Calculated properties

compound & space group & case & theory & remark & result & experiment \\
\hline
Na$_{2}$GeSSe$_{2}$ & Cmc2$_{1}$ & - & r2SCAN+rVV10 & - & calculated VBM–CBM gap 2.3 eV & - \\
HP1-silicon(IV) sulfide & P2$_{1}$/c & sheared by +2.4% between the [010] and [100] axes & HSE06+D3 & - & average nearest-neighbor distance 2.123 angstrom; shortest bond length from Si to its first coordination sphere 2.120 angstrom; first-shell Si bond distance (max.) 2.132 angstrom & - \\
Ge$_{3}$SSe$_{3}$Te$_{2}$ & P3m1 & -3.6% (0001) biaxial strain, out-of-plane dimension fixed & r2SCAN+D3(BJ) & - & calculated VBM–CBM gap 0.0 eV & - \\
C7H7NO2S4 & P21/c & at 1 GPa & r2SCAN+D4 & - & mean atomic volume 11 Å³ per atom & C7H7NO2S4 (P21/c) at ambient pressure: volume = 11.97 Å³/atom (100 K, diffraction) \\
WCu$_{3}$Al$_{2}$ & P6$_{3}$/mmc & - & HSE06 & - & ΔE$_{f}$ 0.1 eV atom⁻¹ & - \\
Hf$_{2}$FeCoNi$_{2}$GaAl & Pmm2 & at the lattice parameters of Ti$_{2}$FeCoNi$_{2}$GaAl & r2SCAN & - & average nearest-neighbor distance 2.523 angstrom; average Hf-site bond length (8 nearest neighbors) 2.531 angstrom & - \\
MnPd$_{5}$ & Amm2 & uniaxial [100] strain of +0.75% & PBEsol & - & near-Fermi-level density of states (DOS, window half-width ≈ 0.4 eV) 1.288 states/eV per atom; elastic strain energy 0.494 meV per atom; tension-positive uniaxial stress 1.461 GPa & - \\
NaZrPO5 & C2/c & +1.2% biaxial strain in the (001) plane & MACE-MPA-0 (machine-learned potential) & - & elastic strain energy 1.792 meV per atom; average in-plane stress (σ$_{xx}$ + σ$_{yy}$)/2 (tensile > 0) 1.775 GPa & - \\
Hf2GaAl3 & R-3m & - & HSE03 & - & bulk modulus B$_{0}$ 123 GPa & - \\
PtP & R$\bar{3}$m & - & TASK & - & near-Fermi-level density of states (DOS, window half-width ≈ 0.2 eV) 0.455 states/eV per atom; Fermi velocity averaged over the Fermi surface 7.026 10⁵ m/s & - \\
NpCo2Si2 & I4/mmm & - & LDA & not the ground state; doubtful: the run may have ended in a false, metastable or unconverged electronic or spin state & magnetization M 0.0 μB per atom & - \\
MgVN$_{2}$ & P6$_{3}$/mmc & at the lattice parameters of MgMoN$_{2}$ & LDA & - & magnetization M 0.1 μB per atom & - \\
InGaSSe & - & 2D sheet & LDA & - & hole effective mass (harmonic mean over directions) 0.676 m₀ & - \\
VCuGa$_{2}$ & P4/mmm & - & optB88-vdW & - & mean atomic volume 14 Å³ per atom & - \\
B$_{4}$Al$_{3}$NAs$_{6}$ & R3m & - & r2SCAN & - & near-Fermi-level density of states (DOS, window half-width ≈ 0.4 eV) 0.064 states/eV per atom & - \\
AlB$_{5}$N$_{3}$P$_{3}$ & Cm & - & r2SCAN & - & theoretical density 3.181 g/cm³; average nearest-neighbor distance 1.701 angstrom; cell parameter a 11.23 angstrom; unit-cell edge length b 2.865 angstrom; lattice parameter c 7.303 angstrom; β (conventional cell) 106.3 degrees & - \\
Hf$_{2}$Zr$_{2}$S$_{7}$Se & P3m1 & uniaxial [0001] strain of -1% & HSE06+D3 & - & calculated VBM–CBM gap 1.2 eV & - \\
In$_{2}$AlBAs$_{4}$ & Amm2 & at the lattice parameters of In$_{2}$AlBP$_{4}$ & HSE06 & - & calculated direct gap E$_{g}$,dir 0.557 eV; 50th-percentile optical transition energy 4.950 eV & - \\
normal spinel magnesium aluminium oxide & - & uniaxial [111] strain of -1.5% & r2SCAN & - & mean atomic volume 9 Å³ per atom & unstrained MgAl2O4 (Fd-3m): volume = 9.45 Å³/atom (diffraction) \\
GdAgOSe & P4/nmm & - & r2SCAN & without LO-TO splitting & highest optical phonon frequency at Γ 479 cm⁻¹ & - \\
V$_{3}$ZrS$_{3}$Se$_{5}$ & Cm & at the lattice parameters of Hf$_{3}$ZrS$_{3}$Se$_{5}$ & rev-vdW-DF2 & - & magnetization M 0.3 μB per atom & - \\
wurtzite-stannite copper cadmium germanium sulfide & - & (010) biaxial strain, ε = -1% & CAM-B3LYP & - & calculated direct gap E$_{g}$,dir 4.629 eV & unstrained Cu2CdGeS4 (orthorhombic, Pmn21): band gap = 2.05 eV \\
graphite (carbon) & P6$_{3}$/mmc & uniaxial [1$\bar{1}$00] strain of -0.75% & HSE06 & - & calculated VBM–CBM gap 0.0 eV & unstrained C (graphite, P63/mmc): band gap = 0.0 eV (0 K) \\
Sc$_{3}$BiN$_{2}$ & P6$_{3}$/mmc & - & PET-OMat-S (machine-learned potential) & - & polycrystalline shear modulus in the Voigt-Reuss-Hill approximation 69.92 GPa; polycrystalline Young's modulus (Hill) 174.9 GPa; c$_{11}$ 242.6 GPa; c$_{12}$ 91.58 GPa; c$_{13}$ 48.80 GPa; c$_{33}$ 202.6 GPa & - \\